DFT results

hexagonal Mn<sub>3</sub>Sn (P6<sub>3</sub>/mmc), Cd<sub>Sn</sub>, 1-in-6 replacement | DFT-r2SCAN (remark: doubtful: the cells may be in different spin or electronic states, so their differences needn't come from the stated change) | DOS within ~0.4 eV of E<sub>F</sub>: 0.805 states/eV per atom | spin polarization near the Fermi level: -4.60 % | total spin magnetic moment of the cell: 36.65 μ_B | highest spin moment of any atom: 2.745 μ_B
(010)-oriented monoclinic W<sub>2</sub>CoNi surface (C2/m), 5.5 Å slab | DFT-HSE06 (remark: doubtful: it includes the strain energy of another functional's geometry) | E<sub>surf</sub>: 1.96 J/m^2
(100)-oriented monoclinic In<sub>2</sub>GaAlTe<sub>4</sub> surface (C2), 7.0 Å slab | DFT-HSE06 | computed E<sub>g</sub>^dir: 1.858 eV
tetragonal K<sub>2</sub>MgSnTe<sub>4</sub> (I-42m) | SevenNet-l3i5 (machine-learned potential) | second-order elastic constant C<sub>44</sub>: 4.70 GPa | Poisson's ratio ν<sub>H</sub> in the Hill approximation: 0.322 | polycrystalline longitudinal elastic wave velocity v<sub>l</sub>: 2.488 km/s | polycrystalline transverse sound velocity: 1.275 km/s | elastic Debye temperature θ<sub>D</sub>: 129.3 K
(110)-oriented vacancy-ordered double perovskite Rb<sub>2</sub>PdBr<sub>6</sub> surface, 3.6 Å slab | HISS | computed E<sub>g</sub>^dir: 2.668 eV
(110)-oriented tetragonal Mg<sub>4</sub>AgGa<sub>5</sub> surface (P4/mmm), 8.5 Å slab | DFT-r2SCAN | DOS within ~0.2 eV of E<sub>F</sub>: 0.367 states/eV per atom
cubic SiC<sub>2</sub>N<sub>4</sub> (Pn-3m), Mo<sub>Si</sub>, 1-in-8 replacement | vdW-DF-C09 | total spin magnetic moment of the cell: 2 μ_B | highest spin moment of any atom: 1.114 μ_B
monoclinic Ag<sub>5</sub>Al<sub>7</sub> (Pm), Va<sub>Ag</sub><sup>×</sup> (site 3 of 4), calculated in a cell of 24 atoms | DFT-HSE06 | DOS within ~0.4 eV of E<sub>F</sub>: 0.256 states/eV per atom
(101)-oriented tetragonal Ru<sub>2</sub>CoAl<sub>3</sub> surface (P4/mmm), 8.4 Å slab | mTASK | spin polarization near the Fermi level: -22.62 % | highest spin moment of any atom: 1.374 μ_B
monoclinic Sb<sub>4</sub>S<sub>2</sub>SeTe<sub>3</sub> (Cm) | r²SCAN+rVV10 (remark: doubtful: it includes the strain energy of another functional's geometry) | E<sub>form</sub>: -0.19 eV per atom
cubic WCr<sub>3</sub> (Fm-3m) | DFT-PBEsol (remark: doubtful) | average Fermi velocity: 3.111 10⁵ m/s
monoclinic ScSbSe<sub>2</sub>Te (Cm) | r²SCAN+D3(BJ) | E<sub>form</sub>: -1.03 eV per atom
WO3 (P4/nmm), Fe substituting for W, 12.5% Fe | PBEsol+SOC | total spin magnetic moment of the cell: 3.904 μ_B | highest spin moment of any atom: 1.788 μ_B | largest orbital moment magnitude on any atom: 0.025 μ_B
monoclinic ordered GaTe<sub>0.5</sub>Se<sub>0.5</sub> (C2/m), freestanding sheet, thickness of 3 layers | rVV10 | computed VBM–CBM gap: 0.49 eV; vs experiment: GaTe0.5Se0.5 (alloy, monoclinic, C2/m): band gap = 1.8 eV (nanostructure, photoluminescence)
(010)-oriented monoclinic Bi<sub>5</sub>Sb<sub>7</sub> surface (Cm), 13.2 Å slab | DFT-PBEsol (remark: doubtful: the cells may differ in a second way, such as a distortion that only some of them made, so their differences needn't come from the stated change) | EA: 4.23 eV
HfZr2SiC4 (P3m1), Lu substituting for Zr (site 2 of 2), 12.5% Lu | DFT-PBEsol | spectral reflectance at 589 nm: 40.93 % | optical constant n at 589 nm: 3.973 | optical constant k at λ = 589 nm: 1.474 | optical constant n at 193 nm: 1.885 | optical constant k at λ = 193 nm: 2.244
MnFe2Ga (Immm) | PBEsol+SOC | total magnetic moment per atom: 1.45 μ_B/atom
NbWCr2 (P4/mmm), Hf substituting for W, 1 in 8 | DFT (LDA) | DOS within ~0.4 eV of E<sub>F</sub>: 0.734 states/eV per atom
Cu2SiO3 (Cmc21), (110) surface, 14.0 Å film | DFT-r2SCAN | E<sub>surf</sub>: 0.65 J/m^2
orthorhombic AgCu<sub>6</sub> (Immm) | SG4 | DOS within ~0.2 eV of E<sub>F</sub>: 0.280 states/eV per atom
(11-20)-oriented rhombohedral Hf<sub>3</sub>ZrN<sub>3</sub> surface (R3m), 6.4 Å slab | HSE12s | computed VBM–CBM gap: 0.00 eV
orthorhombic In<sub>2</sub>Ga<sub>2</sub>PAs<sub>3</sub> (Fmm2), Va<sub>Ga</sub><sup>×</sup>, 32-atom supercell, elemental reference states | N12 (remark: doubtful: it includes the strain energy of another functional's geometry) | defect formation energy: 3.53 eV
LaSeO3F (P21/m), (001) surface, 13.4 Å film | r²SCAN+D3(BJ)-ATM | EA: 1.23 eV
LiFeSn2O6 (C2/c) | rigid-ion Morse (force field) (remark: not the ground state) | atomic volume: 12.1 A^3/atom